First-principles data

According to r2SCAN+U, MgGa2VO6 (space group P1) has a formation enthalpy of -2.41 eV atom⁻¹.
According to r2SCAN, Sc3CSb (space group Cmmm) has a formation enthalpy of -0.88 eV atom⁻¹.
At the r2SCAN level, Sr2RhCu (space group Amm2) shows a formation enthalpy of -0.18 eV atom⁻¹.
At the r2SCAN level, ScZrN (space group P3m1) shows a formation enthalpy of -1.36 eV atom⁻¹.
At the r2SCAN level, CuAu5 (space group Amm2) shows a formation enthalpy of 0.01 eV atom⁻¹.
At the r2SCAN+rVV10 level, C15H18O2S (space group P21) shows a formation enthalpy of -0.12 eV atom⁻¹.
At the r2SCAN level, Ca2PaPuN4 (space group P2/m) shows a formation enthalpy of -1.61 eV atom⁻¹.
According to r2SCAN, La3Ag2Zn3 (space group Cmcm) has a formation enthalpy of -0.33 eV atom⁻¹.
According to r2SCAN+U, ZnTiMo(PO4)3 (space group R3c) has a formation enthalpy of -2.48 eV atom⁻¹.
At the r2SCAN level, Zr2TiPt9 (space group P4/mmm) shows a formation enthalpy of -1.04 eV atom⁻¹.
According to r2SCAN, CaZrO3 (space group Pnma) has a formation enthalpy of -3.54 eV atom⁻¹. In experiments on it, the formation enthalpy is -1767 kJ/mol, or -3.662 eV/atom (298 K, Kubaschewski's thermochemical tables).
According to r2SCAN+U+rVV10, Rb2InCrBr6 (space group Fm-3m) has a formation enthalpy of -1.35 eV atom⁻¹.
According to r2SCAN+rVV10, Ba2InP2 (space group Cmc21) has a formation enthalpy of -1.00 eV atom⁻¹.
At the r2SCAN level, Mn3FeIr4 (space group Pmmm) shows a formation enthalpy of -0.37 eV atom⁻¹.
At the r2SCAN level, SrCaAu2 (space group Amm2) shows a formation enthalpy of -0.82 eV atom⁻¹.
According to r2SCAN, HfTi6Bi (space group Amm2) has a formation enthalpy of -0.03 eV atom⁻¹.